HISS gives Zr2MoAu (Fm-3m) (+3% biaxial strain in the (001) plane) a lowest q = 0 optical phonon frequency ν$_{opt}$ (minus sign if imaginary) of 118.8 1/cm.
r2SCAN predicts that orthorhombic MgCu$_{2}$SiS$_{4}$ (Pmn2$_{1}$) (+1.5% biaxial strain in the (001) plane, other dimensions held) has an average nearest-neighbor distance ⟨d$_{NN}$⟩ of 2.231 Å, a minimum first-shell distance around Cu of 2.308 Å and a longest Cu–neighbour distance in the first coordination sphere of 2.349 Å.
r2SCAN gives tetragonal LuScTi$_{4}$Co$_{6}$ (I4/mmm) a net magnetization of 0.35 μ_B/atom.
r2SCAN gives tetragonal Ta$_{4}$RuCo (I422) a V/N of 16.2 Å³ per atom.
PBEsol predicts that orthorhombic W$_{2}$Mo$_{4}$Co$_{3}$Ru (Amm2) (remark: doubtful) has a spin polarization near E$_{F}$ of -10.70 % and a highest Γ-point phonon frequency of the simulation cell of 252.7 1/cm.
HSEsol+SOC gives fluorite-type AuAl$_{2}$ (-1% biaxial strain in the (111) plane) a calculated band gap E$_{g}$ of 0.00 eV. When unstrained AuAl2 (Fm-3m) is measured, the band gap is 0 eV (a metal, no gap).
HSE06 predicts that B-type Y$_{2}$O$_{3}$ has a calculated minimum direct energy gap of 5.823 eV. When Y2O3 (Ia-3) is measured, the band gap is 5.6 eV (approximate value).
MS2 gives orthorhombic FrCs$_{3}$Pt$_{2}$H$_{4}$ (Amm2) a V/N of 26.3 Å³ per atom.
PBEsol predicts that PbPtO4 (Cmmm) has a DOS within ~0.2 eV of E$_{F}$ of 0.206 states/eV per atom.
optB88-vdW gives rhombohedral MgCdPd$_{3}$Si (R3m) (remark: doubtful: it includes the strain energy of another functional's geometry) an alloy formation enthalpy from the R-3m parent compounds Mg$_{2}$Pd$_{3}$Si and Cd$_{2}$Pd$_{3}$Si of -12.25 meV atom⁻¹.
LDA predicts that rhombohedral KNaO$_{6}$At$_{2}$ (R3) (remark: doubtful) has an alloy formation enthalpy from the R3c parent compounds KO$_{3}$At and NaO$_{3}$At of 16.06 meV atom⁻¹.
PBEsol predicts that trigonal CsLiZn$_{2}$P$_{2}$ (P-3m1) has a stiffness matrix element C13 of 23.59 GPa, a stiffness matrix element C33 of 60.01 GPa, a stiffness matrix element C44 of 24.49 GPa, a ν (Hill average) of 0.253, a speed of sound (longitudinal, polycrystalline) of 4.368 km s⁻¹ and a transverse elastic wave velocity in the polycrystal of 2.511 km s⁻¹.
PET-MAD-S 1.6+D3(BJ) (machine-learned potential) predicts that monoclinic Sb$_{2}$SeS$_{3}$ (Cm) has a V/N of 25.5 Å³ per atom.
Tersoff (force field) predicts that trigonal Si$_{3}$C (P3m1) (at 15 GPa) has a V/N of 12.9 Å³ per atom.
PBEsol gives tetragonal Pt$_{3}$AuZn$_{4}$ (P4/mmm) a V/N of 14.3 Å³ per atom.
HSE06 gives orthorhombic RbCu$_{2}$VS$_{4}$ (Ama2) a calculated band gap E$_{g}$ of 2.19 eV. Experiment gives it a band gap of 1.45 eV (optical measurement).
r2SCAN predicts that monoclinic Rb$_{2}$InLuS$_{4}$ (P2/m) has an electron effective mass of 0.40 m_e.
rMS-RPBEl gives trigonal TiAg (P-3m1) (4 + 4 superlattice) a V/N of 17.4 Å³ per atom. Experiment gives TiAg (P4/mmm) a volume of 17.17 Å³/atom (diffraction).
HSE06 gives rhombohedral YFeB$_{2}$O$_{6}$ (R-3) (remark: not the ground state) a calculated band gap E$_{g}$ of 3.75 eV.
mBEEF gives KAgH2F4 (I422) an electron effective mass of 0.62 m_e.
HSE06 predicts that orthorhombic AgAlS$_{2}$ (Pna2$_{1}$) has a V/N of 21.5 Å³ per atom. Experimentally, AgAlS2 (P3m1) has a volume of 18.14 Å³/atom (diffraction).
HSE06 predicts that hexagonal NaIrS$_{2}$ (P6$_{3}$/mmc) has a calculated minimum direct energy gap of 2.083 eV.
vdW-DF3-opt1 gives tetragonal HfTi$_{5}$N$_{6}$ (P4/mmm) a V/N of 9.8 Å³ per atom.
r2SCAN-L predicts that monoclinic Pt$_{6}$SiGe$_{3}$ (C2/m) (remark: doubtful: it includes the strain energy of another functional's geometry) has an alloy formation enthalpy from the Cmcm parent compounds Pt$_{3}$Ge$_{2}$ and Pt$_{3}$Si$_{2}$ of 9.666 meV atom⁻¹.
HSE06 predicts that rhombohedral Sr$_{2}$BN$_{2}$Cl (R-3m) has a calculated minimum direct energy gap of 3.921 eV.
r2SCAN gives tetragonal PtPd$_{2}$Mg (P4/mmm) a Debye temperature from elastic wave velocities of 289.4 K.
PBEsol gives CaMg2P2 (P-3m1) a compression modulus of 60 GPa.
LDA predicts that tetragonal Ga$_{4}$AsPSb$_{2}$ (I-4) (+1.5% uniaxial strain along [100]) (remark: without LO-TO splitting) has a highest Γ-point phonon frequency of 346 1/cm.
r2SCAN predicts that orthorhombic Ba$_{2}$Co$_{2}$RhAuB$_{4}$ (C222) has a DOS within ~0.2 eV of E$_{F}$ of 0.399 states/eV per atom.
PET-MAD-S 1.6 (machine-learned potential) predicts that trigonal In$_{6}$N$_{2}$P$_{3}$As (P3m1) has a lowest q = 0 optical phonon frequency ν$_{opt}$ (minus sign if imaginary) of 31.25 1/cm.
HSE06 predicts that zinc-blende AlSb (+0.75% shear strain between [110] and [001]) has a calculated band gap E$_{g}$ of 1.73 eV. Experimentally, unstrained AlSb (cubic, F-43m) has a band gap of 1.62 eV (298 K).
PET-MAD-S 1.6 (machine-learned potential) gives tetragonal RhPdAs (P4/nmm) a V/N of 15.6 Å³ per atom.